{"compound": "AgAl", "space_group": "#63", "method": "DFT (r2SCAN)", "density of states within about 0.2 eV of the Fermi level [states/eV per atom]": 0.254, "mean Fermi velocity [10⁵ m/s]": 10.93}
{"compound": "Sr₃NbFe₂S₉", "space_group": "#164", "method": "DFT (r2SCAN)", "density of states within about 0.4 eV of the Fermi level [states/eV per atom]": 0.424, "spin polarisation near the Fermi level [%]": -28.75, "largest spin moment on one atom [μB]": 3.380}
{"compound": "Mg2ScMoO6", "space_group": "C2/m", "method": "DFT-PBEsol", "density of states within about 0.2 eV of the Fermi level [states/eV per atom]": 0.292}
{"compound": "C₅H₉NO₆S", "space_group": "#2", "system": "-1.5% uniaxial strain along [001]", "method": "MS-PBEl", "calculated smallest direct gap [eV]": 3.681}
{"compound": "InGa₃PSb₃", "space_group": "#38", "system": "+1.5% biaxial strain in the (100) plane", "method": "DFT (r2SCAN)", "onset of strong absorption (10 per μm) [eV]": 1.522, "reflectance at 589 nm [%]": 40.85, "refractive index at 589 nm": 4.147, "refractive index at 193 nm": 0.909, "extinction coefficient at 193 nm": 2.352}
{"compound": "HfMnRhRu", "space_group": "#111", "method": "DFT-PBEsol", "energy of formation [eV/atom]": -0.42}
{"compound": "In₂Ga₃Al₃As₈", "space_group": "#156", "system": "-1.6% biaxial strain in the (10-10) plane", "method": "DFT-PBEsol", "calculated smallest direct gap [eV]": 0.319}
{"compound": "LiErNiSn", "space_group": "F-43m", "method": "PET-OMat-S (machine-learned potential)", "remark": "without LO-TO splitting", "top optical phonon [cm-1]": 364}
{"compound": "NbW2Ge2Si4", "space_group": "Fmm2", "system": "-2.25% uniaxial strain along [010], other dimensions held", "method": "DFT (r2SCAN)", "mean distance to the nearest neighbour [Å]": 2.598, "shortest distance from Si to its first shell of neighbours [Å]": 2.571, "longest distance from Si to its first shell of neighbours [Å]": 2.694}
{"compound": "Cd₂Zn₃S₃Te₂", "space_group": "#160", "method": "MACE-MPA-0 (machine-learned potential)", "bulk modulus [GPa]": 47}
{"compound": "Lu₃O₄I", "space_group": "#123", "system": "on the lattice of Lu3O4At", "method": "hybrid DFT (HSE06)", "calculated smallest direct gap [eV]": 2.747}
{"compound": "Co₂AgCu₃Al₂", "space_group": "#160", "method": "DFT (LDA)", "density of states within about 0.2 eV of the Fermi level [states/eV per atom]": 0.728, "spin polarisation near the Fermi level [%]": -6.77, "largest spin moment on one atom [μB]": 0.271}
{"compound": "FeTaTe₃", "space_group": "#11", "system": "spins alternating (010) planes", "method": "r2SCAN+D3(BJ)", "density of states within about 0.2 eV of the Fermi level [states/eV per atom]": 0.247, "largest spin moment on one atom [μB]": 2.595}
{"compound": "YSi₂", "space_group": "#191", "method": "r2SCAN-L", "volume [Å³/atom]": 19.0, "expt.": "volume 17.71 Å³/atom (diffraction)"}
{"compound": "SbAs₃Te₆", "space_group": "#11", "system": "+2.4% biaxial strain in the (001) plane", "method": "DFT-PBEsol", "remark": "doubtful: it relaxed to a cell whose proportions differ from the given one's by over 8%", "calculated band gap [eV]": 0.21}
{"compound": "Mn₂NiO₈", "space_group": "#147", "system": "spins parallel", "method": "rev-vdW-DF2", "lattice constant a [Å]": 4.906, "lattice constant c [Å]": 6.866, "density [g/cm³]": 3.441, "mean distance to the nearest neighbour [Å]": 1.649}